Calculated properties

PET-OMat-S (machine-learned potential) gives NbWTe4 [Pmn21] an average volume per atom of 27.2 A^3/atom. PBE+D3(BJ) gives LuNbSe6 [Pm] an average volume per atom of 22.2 A^3/atom. EAM (force field) gives TiAg [C2/m] an average volume per atom of 17.7 A^3/atom. Measurements on TiAg (P4/mmm) find a volume of 17.17 Å³/atom (diffraction). SevenNet-0 (machine-learned potential) gives TaRuO4 [Cmmm] an average volume per atom of 11.5 A^3/atom. GFN1-xTB (tight binding) gives In2GaAl2P5 [Cm] an average volume per atom of 23.5 A^3/atom. rigid-ion Morse (force field) predicts that SnSiO4 [Cmmm] has an average volume per atom of 10.1 A^3/atom. GGA-PBE gives SnGe3O8 [P2/m] an average volume per atom of 10.4 A^3/atom. PBE+D3 gives Mg2Cd2Te3Se [C2] an average volume per atom of 32.6 A^3/atom. GGA-PBE gives HfZrGe2O8 [I-4m2] an average volume per atom of 12.0 A^3/atom. PET-MAD-S 1.6+D3(BJ) (machine-learned potential) predicts that In3GaP4 [P-43m] has an average volume per atom of 23.9 A^3/atom. r²SCAN gives Ge2SeTe [Cm] an average volume per atom of 25.8 A^3/atom. AM05 gives rock-salt lead(II) selenide an average volume per atom of 29.4 A^3/atom. Measurements on it find a volume of 28.67 Å³/atom (298 K, diffraction).